First-principles data

Calculations on triclinic Sr6Nb2O11 (P1) with r²SCAN yield a formation energy from the elements of -3.15 eV per atom.

Calculations on monoclinic KLaI4 (P2/c) (temperature: 300) with Boltzmann equation in r2SCAN yield a mean ratio of phonon line width to phonon frequency at 300 K (DFT-BTE, r2SCAN) of 23.00 %.

Calculations on tetragonal ZrTaN (P4/nmm) with r²SCAN yield an imaginary part of the interband dielectric function averaged over 800–2500 nm of 27.4, an average 700–1350 nm optical absorption per particle volume for a small spherical nanoparticle in water of 5.8 μm² per μm³ and an average 400–700 nm optical absorption per particle volume for a small spherical nanoparticle in water of 21.4 μm² per μm³.

Calculations on triclinic SrV13O18 (P1) with r2SCAN+U yield a volume of 10.7 Å³ per atom.

With r2SCAN+rVV10, we obtain for Sr3CaO4 (Cmmm) a κL along the highest-κ direction at 300 K (r2SCAN, BTE) of 8.58 W/(m K).

Calculations on Gd7Ir2Se2 (Imm2) with HSE06 yield a calculated E_gap of 0.00 eV.

Calculations on monoclinic Nd2Te4O11 (C2/c) with Boltzmann equation in r2SCAN yield an off-diagonal share of the lattice thermal conductivity at 300 K from r2SCAN Boltzmann transport of 20.12 %, a r2SCAN anisotropy ratio (max/min) of the lattice thermal conductivity κL at 300 K of 2.55, a minimum over directions of the r2SCAN lattice thermal conductivity (LTC) at 300 K of 1.15 W/(m K), a mean fractional phonon linewidth ⟨Γ/ω⟩ at T = 300 K from r²SCAN of 2.7 % and a directionally averaged lattice thermal conductivity κL at 300 K from the r2SCAN phonon BTE of 2.04 W/(m K).

Calculations on SrCu2Sb2 (I4/mmm) with r²SCAN yield a crystallographic density Dx of 6.61 g/cm3, an energy relative to the most stable decomposition products of 49 meV per atom, a cohesive energy of 3.39 eV per atom and a density of states at the Fermi level of 0.35 per eV per atom.

With r2SCAN+U, we obtain for orthorhombic Mg2CoV2O8 (Cmce) a Λ50 (r2SCAN+U phonon BTE, 300 K) of 46.2 nm and a r2SCAN+U BTE 4ph share of heat-carrying phonon scattering at T = 300 K of 4.2 %.

Calculations on orthorhombic Bi2VO5 (Ama2) with r2SCAN+U yield a formation energy from the elements of -1.73 eV per atom.

Calculations on chalcopyrite BeSnP2 with HSE06 yield a calculated minimum vertical gap between the valence and conduction bands of 1.73 eV.

Calculations on orthorhombic PaVO5 (Pbcm) with r2SCAN+U yield a volume of 13.5 Å³ per atom.

Calculations on tetragonal Ni2MnGa (I4/mmm) with r²SCAN yield a compression modulus of 166 GPa. Experimentally, Ni2MnGa (Fm-3m) has a bulk modulus of 133 GPa.

With Eliashberg theory (on r2SCAN's linear response, with PBEsol's spin-orbit correction), we obtain for rhombohedral HfTi3C4 (R-3m) (spin-orbit: if heavy) a Tc (isotropic Migdal–Eliashberg) of 0.0 K, an anisotropic Eliashberg Tc (r2SCAN, with any spin-orbit correction) of 0.0 K, an electron-phonon coupling constant of 0.21, an ω_log (r2SCAN, with any SOC correction) of 45.9 meV, a γ (r2SCAN, with SOC correction if any) of 2.78 mJ/(mol K²) and a r2SCAN λ⟨ω²⟩ with spin-orbit correction where applied of 630 meV².

With GGA-PBEsol, we obtain for monoclinic Sc6Se2S3 (C2/m) a compression modulus of 88 GPa.

With r²SCAN, we obtain for monoclinic La3SbN2 (P2_1/m) a crystallographic density Dx of 5.98 g/cm3, an energy relative to the most stable decomposition products of 49 meV per atom and a cohesive energy of 5.50 eV per atom.